Computed values

Crystal; Symmetry; Case; Theory; Formation energy from the elements [eV per atom]; observed
Fr4RbAu5; P4/m, no. 83; -; HSEsol; -0.11; -
Pa3Ni20B6; Fm-3m; -; DFT (r2SCAN); -0.39; -
KI (potassium iodide); Pm-3m, no. 221; -; DFT (r2SCAN); -1.65; KI (NaCl type, Fm-3m): formation enthalpy -78.3 kcal/mol (298 K)
RbSrPd4Tl2; P2/m, no. 10; -; DFT (r2SCAN); -0.34; -
La6MgInC2; P4/mmm; -; r²SCAN+rVV10; -0.28; -
Lu2AuO2Br3; P-1; -; DFT (r2SCAN); -2.36; -
NaFeAs2O7; P2_1, no. 4; -; r²SCAN+U; -1.65; -
Ba2CdP2; Ibam; -; DFT (PBE); -0.87; -
Li3ZnAlS4; P2_1, no. 4; -; DFT (r2SCAN); -1.35; -
cubic trisodium hexahydroaluminate; -; -; DFT (r2SCAN); -0.23; Na3AlH6 (P21/c): formation enthalpy -238 kJ/mol
ZrGa2; Fd-3m, no. 227; -; DFT (r2SCAN); -0.55; -
Tc2MnB3; Pnma; -; DFT (r2SCAN); -0.41; -
Li2MnF6; P-3m1; -; DFT (r2SCAN); -2.93; -
K2Cd(N3)4; P-4, no. 81; -; DFT (r2SCAN); 0.14; -
ordered Mg2.5Cd0.5Bi2; R3m, no. 160; -; DFT (r2SCAN); -0.25; -
Lu2CdTiO6; R3, no. 146; -; DFT (r2SCAN); -3.14; -
NaMnCrO4; P4_122, no. 91; -; r²SCAN+U; -2.10; -
Cs2AlCl5; C2/m; -; r²SCAN+rVV10; -2.09; -
RaSn2; P-3m1, no. 164; -; DFT (r2SCAN); -0.51; -
Li2Cu5S5; P3m1, no. 156; -; DFT (PBEsol); -0.48; -
Ni3BP; Pnma, no. 62; -; DFT (r2SCAN); -0.23; -
VO2; Fd-3m; -; r²SCAN+U; -2.33; VO2 (P21/c): formation enthalpy -713.8 kJ/mol (298 K, Kubaschewski thermochemical tables)
V2NiSb2; P-6m2, no. 187; -; r²SCAN+rVV10; -0.22; -
BiAsP2Se6; P1, no. 1; -; vdW-DF-cx; -0.10; -
Zr3Ir; I-42m, no. 121; -; DFT (PBE); -0.53; -
TaCoGe; Pnma, no. 62; -; DFT (r2SCAN); -0.36; -
UTi4C2N3; R-3m; -; DFT (r2SCAN); -1.47; -
LiIn2SbO6; Pmn21; -; DFT (r2SCAN); -1.86; -
wolframite-type MnReO4; -; -; r²SCAN+U; -1.92; -
monoclinic lutetium(III) oxide; -; -; DFT (r2SCAN); -3.82; Lu2O3 (cubic, Ia-3): formation enthalpy -1878.2 kJ/mol (298 K)
Tm2TaOs3; P6_3/mmc, no. 194; no spin; DFT (PBE); -0.38; -
AlAsO4 (aluminium arsenate); C222_1, no. 20; -; DFT (r2SCAN); -2.16; AlAsO4 (P3121): formation enthalpy -1431.1 kJ/mol (298.15 K)